DFT results

1. SrV2O6 in P-31m: HSE atomic volume 12.7 A^3/atom; vs observed: SrV2O6 (Pnma): volume 12.49 Å³/atom (diffraction)
2. CaLi2SiTe4 in I-42m: PET-OMat-S (machine-learned potential) atomic volume 29.3 A^3/atom
3. CaLaIr4As4 in P4/mmm, +1.5% biaxial strain parallel to (001): PET-MAD-S 1.6 (machine-learned potential) atomic volume 19.3 A^3/atom
4. V4Pt in Fmmm, at p = 12 GPa: MACE-MPA-0 (machine-learned potential) atomic volume 13.1 A^3/atom
5. orthorhombic cadmium diphosphide, +1% biaxial strain parallel to (100): r²SCAN atomic volume 23.6 A^3/atom; vs observed: unstrained CdP2 (Pna21): volume 23.07 Å³/atom (diffraction)
6. MgGeZnSe3 in P3m1, at p = 1 GPa: HSE atomic volume 20.3 A^3/atom
7. Cu2GeS3 (copper germanium sulphide) in Cm, ordered Cm structure: PET-OMat-S (machine-learned potential) atomic volume 19.1 A^3/atom
8. Mg3HfTi2Ag6 in Cmmm, +2% [100] uniaxial strain: r²SCAN atomic volume 18.1 A^3/atom
9. Pt7Pd in Fm-3m, at p = 3 GPa: optB86b-vdW atomic volume 15.1 A^3/atom
10. La2MoWN6 in R3: PET-OMat-S (machine-learned potential) atomic volume 13.2 A^3/atom
11. SiO2 (silicon(IV) oxide) in I-42d, at p = 6 GPa: GGA-PBEsol atomic volume 12.3 A^3/atom; vs observed: SiO2 (P3121) at ambient pressure: volume 12.58 Å³/atom (diffraction)
12. Ta3Au5 in P4/mmm: r²SCAN atomic volume 17.5 A^3/atom
13. PbF4 in I-43m, at 2 GPa: rev-vdW-DF2 atomic volume 13.8 A^3/atom; vs observed: PbF4 (I4/mmm) at ambient pressure: volume 14.48 Å³/atom (diffraction)
14. Cu3SbS4 in P-43m, -2% biaxial strain parallel to (110): GGA-PBEsol atomic volume 18.7 A^3/atom; vs observed: unstrained Cu3SbS4 (I-42m): volume 19.49 Å³/atom (diffraction)
15. Al3B4N5As2 in Imm2: GGA-PBEsol atomic volume 9.8 A^3/atom
16. ZrHfSe2Te2 in P2/m, +3% [100] uniaxial strain: rVV10 atomic volume 29.6 A^3/atom
17. Ag3PO4 in P-43n, +1.6% uniaxial strain along [001]: HSE atomic volume 14.0 A^3/atom; vs observed: unstrained Ag3PO4 (P-43n): volume 13.68 Å³/atom (diffraction)
18. RbMgCuTe2 in I-4m2: TM atomic volume 28.7 A^3/atom
19. galena (lead sulphide) in Fm-3m: WC atomic volume 25.8 A^3/atom; vs observed: volume 25.91 Å³/atom (150 K, diffraction)
20. AgHgSI in Pmma, +2.4% biaxial strain parallel to (001): r²SCAN atomic volume 30.2 A^3/atom; vs observed: unstrained AgHgSI (Pmma): volume 29.06 Å³/atom (diffraction)
21. Cu4BeZnGe2Se6Te2 in Pm, +0.8% biaxial strain parallel to (001): GGA-PBEsol atomic volume 22.2 A^3/atom
22. LaZn3Al in I4mm, +1.6% [110] uniaxial strain: WC atomic volume 19.1 A^3/atom
23. AgAl2S4 in P-42m, +1.5% biaxial strain in the (001) plane: HISS atomic volume 22.3 A^3/atom
24. Sr2ZrTiO6 in P4/mmm: LDA atomic volume 12.6 A^3/atom